Computed values

formula & space group & system & experiment & method & computed VBM–CBM gap [eV] \\
\hline
tetragonal KGaTe2 & I-42d, no. 122 & - & - & r2SCANh & 2.33 \\
tetragonal NaCaAs & P4/nmm, no. 129 & - & - & HSE06 & 1.55 \\
trigonal W2SiO6 & P-3m1, no. 164 & - & - & r²SCAN & 1.77 \\
orthorhombic LiBO2 & Pna2_1, no. 33 & - & LiBO2 (P21/c): optical gap 7.56 eV (vacuum-UV transmission cutoff) & r²SCAN & 8.82 \\
tetragonal Fe4CoBe2Si & I4/mcm, no. 140 & - & - & r²SCAN & 0.00 \\
calcite-type SrCO3 & R-3c & - & - & HSE06 & 6.56 \\
monoclinic NaTaWN4 & Pm, no. 6 & - & - & r²SCAN & 1.48 \\
tetragonal PCl5 & P4/nmm, no. 129 & - & - & HSE06 & 3.71 \\
monoclinic Ca2MoO5 & P2_1/c, no. 14 & no spin & - & r²SCAN & 2.53 \\
monoclinic BaCaPtAs2 & C2/m, no. 12 & - & - & r²SCAN & 0.50 \\
monoclinic HfIrSiTe6 & P2/m, no. 10 & - & - & r2SCAN+rVV10 & 0.00 \\
tetragonal Pd2CuHg & P4/mmm, no. 123 & - & - & r²SCAN & 0.00 \\